{"compound": "cubic BaTiO3", "space_group": "Pm-3m", "method": "DFT-PBEsol", "shear modulus (Hill average) [GPa]": 116.4, "Young's modulus (Hill average) [GPa]": 287.2, "elastic constant C11 [GPa]": 319.0, "elastic constant C12 [GPa]": 110.0, "elastic constant C44 [GPa]": 125.1, "expt.": "Young's modulus 120 GPa (cubic, ceramic, above Tc), C11 214 GPa (cubic), C12 140 GPa (cubic), C44 119 GPa (cubic); BaTiO3 (tetragonal, P4mm): shear modulus 67 GPa (polycrystal, 293 K)"}
{"compound": "Cs2AuCuO4", "space_group": "Amm2", "method": "DFT-PBEsol", "volume [Å³/atom]": 22.9}
{"compound": "WMoS4", "space_group": "Cm", "system": "(100) biaxial strain, ε = -2.4%", "method": "PBE+D3(BJ)", "remark": "doubtful", "electron effective mass [m_e]": 0.49}
{"compound": "InS", "space_group": "Pnnm", "system": "(100) biaxial strain, ε = +3.6%", "method": "DFT-PBE", "hole mass (harmonic mean over directions) [m_e]": 0.519, "energy relative to the unstrained cell [meV/atom]": 10.79, "mean in-plane stress, positive in tension [GPa]": 1.880}
{"compound": "NaGe5", "space_group": "P-421m", "system": "-1% [110] uniaxial strain", "method": "DFT (LDA)", "volume [Å³/atom]": 19.9}
{"compound": "B2 MnRh", "method": "DFT-PBEsol", "volume [Å³/atom]": 13.5, "expt.": "volume 14.20 Å³/atom (diffraction)"}
{"compound": "MoSeTe", "space_group": "P-3m1", "method": "PET-OMAD-S+D3(BJ) (machine-learned potential)", "lowest optical phonon at the zone centre (negative if imaginary) [cm⁻¹]": 33.15}
{"compound": "Si7C", "space_group": "P-43m", "system": "(001) biaxial strain, ε = -4.5%", "method": "MS2", "volume [Å³/atom]": 16.2}
{"compound": "layered hexagonal AlN", "space_group": "P63/mmc", "method": "PET-MAD-S 1.6 (machine-learned potential)", "formation energy [eV/atom]": -1.55, "expt.": "AlN (P63mc): formation enthalpy -1.66 eV/atom (298 K)"}
{"compound": "rocksalt NbC", "method": "DFT-PBEsol", "density [g/cm³]": 7.918, "mean distance to the nearest neighbour [Å]": 2.224, "lattice constant a [Å]": 4.448, "mean distance from the C site to its 6 nearest neighbours [Å]": 2.224, "expt.": "density 7.82 g/cm³ (cubic, 298 K), a = 4.471 Å (before irradiation)"}
{"compound": "Ir3Pd", "space_group": "Pm-3m", "system": "using the Ni3Pd cell parameters", "method": "DFT (LDA)", "density of states within about 0.2 eV of the Fermi level [states/eV per atom]": 1.106}
{"compound": "cubic perovskite CsCdBr3", "method": "DFT-PBE", "calculated band gap [eV]": 0.77, "expt.": "CsCdBr3 (P63/mmc): optical gap 4.1 eV (experimental value quoted from earlier work)"}
{"compound": "ZrSSe", "system": "isolated sheet, +1.6% equibiaxial in-plane strain", "method": "WC", "remark": "doubtful", "electron affinity [eV]": 5.10}
{"compound": "Mo3ReS7Te", "space_group": "Cm", "system": "(100) biaxial strain, ε = +0.75%", "method": "PBE+D3(BJ)", "calculated band gap [eV]": 0.00}
{"compound": "Sr2Zr2Bi3Cl3", "space_group": "Amm2", "method": "DFT-PBE", "formation energy [eV/atom]": -1.03}
{"compound": "Ga5Al3N8", "space_group": "Cm", "system": "-1.5% [001] uniaxial strain", "method": "PBE+D4", "calculated smallest direct gap [eV]": 2.772}
{"compound": "M'-YTaO4", "space_group": "P2/c", "method": "MACE-MPA-0+D3(BJ) (machine-learned potential)", "volume [Å³/atom]": 12.4, "expt.": "volume 12.21 Å³/atom (diffraction)"}
{"compound": "NiW3", "space_group": "Fm-3m", "method": "DFT-PBEsol", "volume [Å³/atom]": 14.5}
{"compound": "1T-SnSSe", "method": "vdW-DF-cx", "volume [Å³/atom]": 24.8}
{"compound": "bcc Co", "method": "AM05", "volume [Å³/atom]": 10.5, "expt.": "Co (Fm-3m): volume 11.13 Å³/atom (diffraction)"}
{"compound": "MoSSe", "system": "sheet, +1% biaxial strain in its plane", "method": "vdW-DF-cx", "remark": "doubtful", "electron affinity [eV]": 3.90}
{"compound": "Fe7Pt8Ni", "space_group": "Cmmm", "method": "EAM (force field)", "remark": "without LO-TO splitting", "highest zone-center phonon [cm-1]": 235}
{"compound": "Bi2TeO6", "space_group": "R-3", "method": "HSE06@PBE", "calculated band gap [eV]": 4.05}
{"compound": "GeSi2O6", "space_group": "C2", "system": "(001) biaxial strain, ε = +2%", "method": "HSE06@PBE", "calculated band gap [eV]": 6.41}